Computed values

When CsI in P63/mmc is calculated with DD-PBE0, the calculated band-gap energy is 6.42 eV. In experiments on CsI (Pm-3m), the band gap is 6.4 eV (host lattice of activated phosphor).

We ran PBEsol on Sr₂ZnSi in No. 38 (remark: without LO-TO splitting) and found that its highest optical phonon frequency at Γ is 258 cm^-1.

When SrMg₂P₂ in No. 164 is calculated with r2SCAN, the volume is 23.2 A^3/atom.

When ZnSn₅ in No. 65 is calculated with PBEsol, the calculated band-gap energy is 0.00 eV.

We ran PBEsol on WRh in No. 51 and found that its average DOS within approximately ±0.2 eV of the Fermi level is 0.726 states/eV per atom, its average v_F is 5.077 10⁵ m/s, its Voigt–Reuss–Hill shear modulus is 162.9 GPa, its modulus of elasticity (Hill average) is 417.8 GPa, its intraband plasma frequency ω_p (isotropic average) is 6.768 eV and its direction-averaged ρλ is 6.710 10⁻¹⁶ Ω m².

We ran PBEsol on Zr₂CoNi in No. 11 ((001) in-plane biaxial strain of +1%) and found that its volume is 16.0 A^3/atom.

We ran r2SCAN on GaB₃P₂Sb₂ in No. 35 (remark: without LO-TO splitting) and found that its highest optical phonon frequency at Γ is 648 cm^-1.

We ran LDA on HfNi₅ in No. 65 ((100) in-plane biaxial strain of +1.5%) (remark: doubtful: the average over energy may be far from the value at the Fermi level itself, and can even change the other way) and found that its average DOS within approximately ±0.2 eV of the Fermi level is 1.041 states/eV per atom.

When ordered Sn₀.₂₅Si₀.₂₅Ge₀.₅ in No. 160 is calculated with GFN1-xTB (tight binding), the volume is 25.3 A^3/atom.

We ran r2SCAN on Ca₂Rh₃Cd in No. 166 (with the lattice vectors of Ca₂Rh₃Zn) and found that its lowest optical-branch frequency at the BZ center (negative for an imaginary mode) is 73.92 cm^-1.

We ran PET-OMat-S (machine-learned potential) on ScAuPtZn in No. 216 and found that its volume is 17.1 A^3/atom.

When Sr2Pd3In in R-3m is calculated with optB88-vdW, the volume is 22.4 A^3/atom.

When Cs₃NaS in No. 221 is calculated with SOGGA, the Voigt–Reuss–Hill shear modulus is 4.41 GPa, the modulus of elasticity (Hill average) is 11.24 GPa, the elastic stiffness c11 is 20.74 GPa, the elastic stiffness c12 is 2.07 GPa and the elastic stiffness c44 is 2.53 GPa.

We ran PBEsol on WC-type niobium mononitride (uniaxial strain ε = -3% along [112̄0]) and found that its volume is 10.5 A^3/atom. Measurements on unstrained NbN (P-6m2) find a volume of 10.44 Å³/atom (diffraction).

When Pd2PtCu in P4/mmm (on the lattice of Pd2PtAu) is calculated with PBEsol, the lowest optical-branch frequency at the BZ center (negative for an imaginary mode) is 80.31 cm^-1.

We ran PBEsol on HgMg₄STe₄ in No. 160 and found that its volume is 31.3 A^3/atom.

We ran HSE06 on K3ZnF6 in P-1 (+3% biaxial strain in the (001) plane, other dimensions held) (remark: doubtful: a missing or small moment may come from starting with too little spin, or none) and found that its calculated band-gap energy is 0.00 eV.

We ran B3PW91 on SrCu₂O₂ in No. 141 ((001) in-plane biaxial strain of +1.5%) and found that its calculated E_g (direct) is 3.652 eV. Measurements on unstrained SrCu2O2 (I41/amd) find a band gap of 3.3 eV.

We ran HSE06 on AuMg3Zn2 in Amm2 and found that its ΔH_f is -0.24 eV/atom.

We ran PET-OMat-S (machine-learned potential) on ordered La₂Se₁.₅S₁.₅ in No. 26 and found that its volume is 26.9 A^3/atom.

We ran PBEsol on Mo₂TiS₃Se₃ in No. 146 and found that its average DOS within approximately ±0.2 eV of the Fermi level is 0.463 states/eV per atom.

We ran r2SCAN+SOC on Nb8Ag in I4/mmm (-1% biaxial strain in the (001) plane) and found that its calculated band-gap energy is 0.00 eV.

We ran PET-MAD-S 1.6 (machine-learned potential) on TiAlC in No. 129 and found that its incompressibility is 159 GPa.

When Ni₄MgSb in No. 12 is calculated with MACE-MPA-0 (machine-learned potential) (remark: doubtful; without LO-TO splitting), the highest optical phonon frequency at Γ is 281 cm^-1.